DFT results

Task: estimate the PBE result for In substituting for Ga (14-fold site) in Li2RhPtGa4 (R-3m) (under +2% of biaxial strain in the (0001) plane ({111} on the underlying cubic axes), 1 in 16).
Answer: a-axis length 4.428 Å, lattice constant c 21.19 Å, average of the 14 shortest interatomic distances from the doping site 2.914 Å and lattice volume change on a per-atom basis 0.738 %

Task: estimate the PBE result for the (111) facet of C (carbon) (Fd-3m) (H-terminated 10.3 Å slab).
Answer: electron affinity (EA) 0.82 eV

Task: estimate the MACE-MPA-0 (machine-learned potential) result for GaInCu2O4 (P-3m1).
Answer: compression modulus 129 GPa

Q: What does r²SCAN+D3(BJ)-ATM give for a sheet of CdI2-type titanium ditelluride (N = 4 layers)?
A: The electron work function is 5.00 eV.
In experiments on TiTe2 (1T-CdI2 type, P-3m1), the work function is 5.5 eV ((001) face, very-low-energy electron diffraction).

Q: What does vdW-DF give for a (110)-oriented Ni4Mn surface (I4/mmm) (film 3.4 angstroms in thickness) (remark: doubtful)?
A: The electron work function is 4.56 eV.

Task: estimate the r²SCAN+D3(BJ) result for MoSTe (R3m).
Answer: me* 0.62 mₑ

Q: What does PBE give for CsSbF6 (cesium hexafluoroantimonate) (R-3)?
A: The a-axis length is 8.154 Å, the lattice constant c is 8.360 Å, the density is 3.815 g/cm^3, the mean nearest-neighbor separation is 2.082 Å and the shortest interatomic contact is 1.923 Å.
In the lab, CsSbF6 (R-3) shows a = 7.904, c = 8.261 Å (diffraction).

Task: estimate the LDA result for a Mn-on-Si substitution (next to 4 C) in Ge2SiC (P3m1) (1/8 substitution).
Answer: average DOS within approximately ±0.4 eV of the Fermi level 0.180 states/eV per atom, spin polarisation near the Fermi level 11.87 %, total magnetic moment per cell 4.372 Bohr magnetons and highest spin magnetic moment among all atomic sites 3.538 Bohr magnetons

Task: estimate the vdW-DF-C09 result for the (001) facet of NbS2 (niobium disulfide) (P42/mnm) (film 6.6 angstroms in thickness) (remark: doubtful: it includes the strain energy of another functional's geometry).
Answer: surface energy per unit area 1.14 J/m²

Q: What does r2SCAN give for SnSi4C5 (R3m)?
A: The calculated largest spacing between adjacent energy levels near the Fermi level is 1.419 eV and the calculated HOMO-LUMO energy gap ΔEHL is 1.419 eV.

Task: estimate the PET-OMAD-S (machine-learned potential) result for Lu3Pt3In2Sn (Amm2).
Answer: formation energy from the elements -1.00 eV atom⁻¹

Task: estimate the PBEsol result for the (001) surface of BaPtAs (P213) (6.7 Å film).
Answer: electron work function 3.39 eV

Task: estimate the PBEsol result for a neutral N monovacancy (next to 2 Hf, 2 Ti and 2 Zr) in TiZr2HfN4 (I4/mmm) (pure-element reservoirs, 32-atom supercell).
Answer: defect formation enthalpy ΔHf 3.29 eV

Task: estimate the LDA result for a (010)-oriented TiGeSi surface (Fdd2) (film 10.7 angstroms in thickness).
Answer: average DOS within approximately ±0.2 eV of the Fermi level 0.640 states/eV per atom

Task: estimate the PBEsol result for a (11-20)-oriented wurtzite silicon carbide surface (H-terminated 7.7 Å slab).
Answer: VBM depth below vacuum 5.13 eV

Q: What does MACE-MPA-0 (machine-learned potential) give for L10 CuAu (P4/mmm)?
A: The formation energy from the elements is -0.05 eV atom⁻¹.
Experimentally, CuAu (P4/mmm) has a formation enthalpy of -18 kJ/mol (at 320 K, by liquid tin solution calorimetry).

Q: What does AM05 give for a Zn-on-B substitution in PbB2GeO6 (R-3) (1/8 substitution) (remark: doubtful: a missing or small moment may come from starting with too little spin, or none)?
A: The total magnetic moment per cell is 0.000 Bohr magnetons and the highest spin magnetic moment among all atomic sites is 0.000 Bohr magnetons.

Q: What does PBE+D3(BJ) give for a (010)-oriented Al2GaInN4 surface (Cm) (film 8.1 angstroms in thickness)?
A: The calculated smallest direct gap is 1.491 eV.

Task: estimate the PBE result for the (001) surface of diamond cubic Si (Fd-3m) (13.6 Å film, hydrogen-capped).
Answer: calculated smallest direct gap 1.019 eV
In the lab, bulk Si (Fd-3m) shows a smallest direct gap of 3.48 eV.

Task: estimate the vdW-DF-cx result for CoB (cobalt monoboride) (Pnma) (remark: doubtful).
Answer: average DOS within approximately ±0.2 eV of the Fermi level 0.170 states/eV per atom

Task: estimate the LDA result for Pt substituting for Ni in L10 NiCu (P4/mmm) (12.5% Pt).
Answer: a-axis length 2.464 Å, lattice constant c 3.541 Å, average of the 12 shortest interatomic distances from the doping site 2.518 Å and lattice volume change on a per-atom basis 3.441 %

Q: What does rVV10 give for a sheet of Bi3SbTe6 (Cm) (1-layer slab)?
A: The VBM depth below vacuum is 5.31 eV.

Q: What does WC give for the (001) surface of rock-salt TaC (Fm-3m) (9.0 Å film) (remark: doubtful: it includes the strain energy of another functional's geometry)?
A: The surface energy per unit area is 1.83 J/m².
Experiment gives TaC (phase not stated) a mean surface energy of 1.29 J/m² (1373 K).

Q: What does HSE06@PBE give for InAlSb2 (P-4m2)?
A: The calculated E_gap is 0.84 eV.

Task: estimate the HSE06 result for AlGa2SbAs2 (P3m1).
Answer: calculated E_gap 0.63 eV

Task: estimate the PBEsol result for a neutral N monovacancy in ZrHf2CN2 (P-3m1) (pure-element reservoirs, 24-atom supercell).
Answer: defect formation enthalpy ΔHf 3.48 eV

Task: estimate the r2SCAN result for a sheet of ZrAsBr (P3m1) (1-layer slab) (remark: doubtful: it includes the strain energy of another functional's geometry).
Answer: formation energy from the elements -1.16 eV atom⁻¹

Q: What does PBEsol give for GaBSb2 (R3m)?
A: The average DOS within approximately ±0.2 eV of the Fermi level is 0.069 states/eV per atom.

Q: What does PBE+D3(BJ) give for LiNa2N3O6 (Imm2)?
A: The cell volume per atom is 12.5 Å^3/atom.

Q: What does PBE+D3(BJ) give for VHfSe4 (P2/m)?
A: The average DOS within approximately ±0.2 eV of the Fermi level is 0.454 states/eV per atom, the spin polarisation near the Fermi level is 69.59 % and the highest spin magnetic moment among all atomic sites is 1.231 Bohr magnetons.

Q: What does PBE give for Ga4Sb3P (P-43m)?
A: The a-axis length is 6.037 Å.

Task: estimate the rev-vdW-DF2 result for BN (boron nitride) (Fmm2).
Answer: a-axis length 2.514 Å, b 6.598 Å, lattice constant c 4.348 Å, density 2.286 g/cm^3, mean nearest-neighbor separation 1.450 Å and mean layer spacing 3.299 Å
When BN (phase not stated) is measured, the density is 2.2 g/cm³ (vapour-deposited, anisotropic).